Na5GaGe2 [P2_1/m] by HSE06 → computed band gap 0.39 eV
Sc2TiO5 [Cmcm] by GW (G0W0 from r2SCAN) → computed band gap 5.41 eV
Ni4Zn3Si [P4/mmm] by r²SCAN → computed band gap 0.00 eV
Li4Ta3NbO12 [R3] by HSE06 → computed band gap 5.27 eV [measured: LiNb0.25Ta0.75O3 (alloy, R3c): band gap = 4.18 eV (diffuse reflectance)]
Ag2CuP4O12 [C2/c] by r2SCAN+U → computed band gap 1.46 eV
ordered CaTe0.75Se0.25 [P-4m2] by HSE06 → computed band gap 3.21 eV
Hf2N2S [Immm] by r2SCAN+rVV10 → computed band gap 2.47 eV
Sr2Ga3Al [P-6m2] by r²SCAN → computed band gap 0.00 eV
barium pyroarsenate (Ba2As2O7) [P-1] by HSE06 → computed band gap 5.59 eV
CdGa4Sb4S [Cm] by HSE06 → computed band gap 0.91 eV
PbZr2O2 [I4/mmm] by r²SCAN → computed band gap 0.00 eV
Mg5CdS6 [C2/m] by HSE06 → computed band gap 3.06 eV
alpha-BIBO by HSE06 → computed band gap 5.29 eV [measured: band gap = 4.55 eV (single crystal)]
SrGa2B2O7 [Cmcm] by HSE06 → computed band gap 6.02 eV
barium metasilicate (BaSiO3) [C2/c] by HSE06 → computed band gap 6.28 eV
AuInS2 [P6_3/mmc] by HSE06 → computed band gap 1.82 eV
La3AlS6 [Cmc2_1] by HSE06 → computed band gap 3.09 eV
BaDyCuTe3 [Cmcm] by HSE06 (remark: 4f levels left out) → computed band gap 1.11 eV
Ba3Ti3O8 [C2/m] by HSE06 → computed band gap 0.65 eV
Cu2SnSe2S [Cmc2_1] by HSE06 → computed band gap 0.62 eV
BaCd2O3 [Imm2] by HSE06 → computed band gap 1.66 eV
orthorhombic MnFeP [Pnma] by r²SCAN → computed band gap 0.00 eV
KGdS4 [P4/nbm] by HSE06 → computed band gap 2.06 eV
CsAlTiO4 [Imm2] by HSE06 → computed band gap 5.80 eV